DFT results

According to PBEsol, the (100) surface of InAu2Sb in Pmmn (4.4 Å film) has a calculated band gap of 0.00 eV.

According to r2SCANh, monoclinic Cs₃KLi₂Sb₂ in Pm has a calculated band gap of 1.67 eV.

According to HSE06+D3(BJ), a two-dimensional structure of trigonal nickel diselenide in P-3m1 (3-layer-thick film) has a calculated band gap of 0.00 eV.

According to HSE06, monoclinic Ni₆AuZn₅(001) surface in P2/m (thickness t = 12.5 Å) has a calculated band gap of 0.00 eV.

According to HSE06, tetragonal CaPd₄Ge₂(001) surface in P4₂/mnm (thickness t = 9.6 Å) has a calculated band gap of 0.00 eV.

At the LDA level, tetragonal Cs₂HfBr₅I in I4mm shows a calculated band gap of 2.59 eV.

At the HISS+SOC level, a two-dimensional structure of orthorhombic MoSSe in Pnnm (3-layer-thick film) shows a calculated band gap of 1.81 eV. When MoSSe (P3m1) is measured, the optical gap is 1.78 eV (film, 1 layer, 0 K, photoluminescence of the neutral exciton).

According to LDA, the (110) surface of YMoN3 in Pmc21 (12.1 Å film) has a calculated band gap of 1.34 eV.

According to PBEsol, a thin film exposing the (100) face of Pd₈Au₃ (≈8-Å-thick layer, film plane {510} in the underlying cubic frame) has a calculated band gap of 0.00 eV.

At the HSE12s level, monoclinic Ba₂TaN₃ in C2/c shows a calculated band gap of 3.02 eV.

According to r2SCAN, the (100) surface of Sn2MnTe4 in C2/m (13.5 Å film) has a calculated band gap of 0.00 eV.

At the PBEsol level, hexagonal Nb₂V₃Fe in P6₃/mmc shows a calculated band gap of 0.00 eV.